crystal & space group & case & method & remark & result & measured \\
\hline
1T-hafnium disulphide & - & - & HSE06+D3 & - & electron effective mass m* 0.59 m0 & - \\
neptunium disilicide & No. 15 & +4.5% biaxial strain in the (001) plane, other dimensions held & DFT-PBEsol & - & net magnetization 0.0 μ_B/atom & - \\
Cd3GeS3Te & Amm2 & - & DFT-PBEsol & - & calculated minimum vertical band gap 1.373 eV & - \\
WCd₆ & No. 225 & - & PET-OMAD-S (machine-learned potential) & - & K0 86 GPa & - \\
LuCu6O8 & Fm-3m & - & optB86b-vdW & doubtful: it includes the strain energy of another functional's geometry & formation energy per atom -1.2 eV atom⁻¹ & - \\
hexagonal Ni₃In & - & -0.8% uniaxial strain along [0001] & DFT-r2SCAN & - & calculated Eg 0.0 eV & unstrained Ni3In (P63/mmc): band gap = 0 eV (a metal, no gap) \\
Ca₂IrO₄ & No. 139 & - & DFT (LDA) & - & K0 182 GPa & - \\
TaTiNbW4Cr & R-3m & R-3m order with 100% unlike pairs & DFT-PBEsol & - & average volume per atom 16 Å³ per atom & - \\
Mn₂Fe₃Co₅ & No. 123 & - & DFT-PBEsol & - & mean nearest-neighbor separation 2.413 Å; lattice parameter a 2.430 Å; ⟨dNN⟩ (Co site, 12-fold coordination) 2.435 Å & - \\
Pb₃ZrTi₂O₉ & No. 123 & at 1.5 GPa & rSCAN & - & electron effective mass m* 0.78 m0 & - \\
zinc dichloride & - & 2D slab, -0.75% biaxial strain in its plane & DFT (LDA) & - & E_vac − E_CBM 3.0 eV & - \\
MgMn2Zn3S2Se4 & Cm & - & DFT-r2SCAN & - & calculated Eg 1.5 eV & - \\